DFT results

Formula; Space group; Case; Method; Remark; Result; lab value
rhombohedral AlCuNiSr; R3m; -; DFT-r2SCAN; -; room-temperature resistivity 11.9 μΩ-cm; -
tetragonal Cs₂H₄Pb; I4/mmm; -; PET-MAD-S 1.6+D3(BJ) (machine-learned potential); without LO-TO splitting; highest Γ-point phonon frequency 987 cm^-1; -
beta-CoGa; -; shear strain of +4.5% between the [001] and [110] directions; OFR2; -; "average DOS within approximately ±0.2 eV of the Fermi level 0.673 states/eV per atom; ⟨vF⟩ 2.594 10⁵ m/s; E_strained − E_unstrained 9.199 meV/atom; shear stress τ 5.717 GPa"; -
orthorhombic Mo₂P₄TaW; Amm2; -; WC; -; average DOS within approximately ±0.2 eV of the Fermi level 0.378 states/eV per atom; -
pilsenite (Bi₄Te₃); R3̄m; -; PET-OMAD-S (machine-learned potential); -; lowest Γ-point phonon frequency excluding acoustic modes (imaginary reported as negative) 35.53 cm^-1; -
beta-cristobalite O₂Si; I4̄2d; -; PET-OMat-S+D3(BJ) (machine-learned potential); -; mean atomic volume 14.7 Å^3/atom; O2Si (P3221): volume = 12.56 Å³/atom (298 K, diffraction)
orthorhombic MgTe₄Zn₃; Amm2; -; DFT-HSE06; -; calculated band gap Eg 2.24 eV; MgTe4Zn3 (alloy, F-43m): band gap = 2.4 eV (UV-vis-NIR transmittance)
LaAlSe2; Pmn21; -; PET-OMat-S (machine-learned potential); -; mean atomic volume 24.6 Å^3/atom; -
monoclinic Ba₂Li₂S₅Zr; C2/m; +1% biaxial (001) strain at constant perpendicular cell length; GW (G₀W₀@r²SCAN); -; calculated band gap Eg 2.39 eV; -
tetragonal C₄Sc₄Ti; I4/m; -; DFT-r2SCAN; -; formation energy -0.60 eV per atom; -
Ta2O5; Cmmm; +1.2% shear strain between [100] and [010]; DFT-r2SCAN; -; calculated direct band gap 3.334 eV; unstrained Ta2O5 (Amm2): band gap = 4.0 eV (powder, diffuse reflectance)
orthorhombic GeHfO₈Ti₂; Immm; -; LAK; doubtful: it includes the strain energy of another functional's geometry; formation energy -3.13 eV per atom; -
trigonal AlAsGa₃N₃; P3m1; shear strain of +3.6% between the [11̄00] and [112̄0] directions; DFT-r2SCAN; without LO-TO splitting; highest Γ-point phonon frequency 647 cm^-1; -
orthorhombic SeTe₄Zn₅; Imm2; -; DFT-PBEsol; -; formation energy -0.44 eV per atom; -
Li2CdSiSe4; I-42m; -; HSEsol; -; mean atomic volume 23.2 Å^3/atom; -
cubic Ba₂CoO₆Sb; Fm3̄m; -; DFT-r2SCAN; "not the ground state; doubtful: the run may have ended in a false, metastable or unconverged electronic or spin state"; average DOS within approximately ±0.2 eV of the Fermi level 0.569 states/eV per atom; -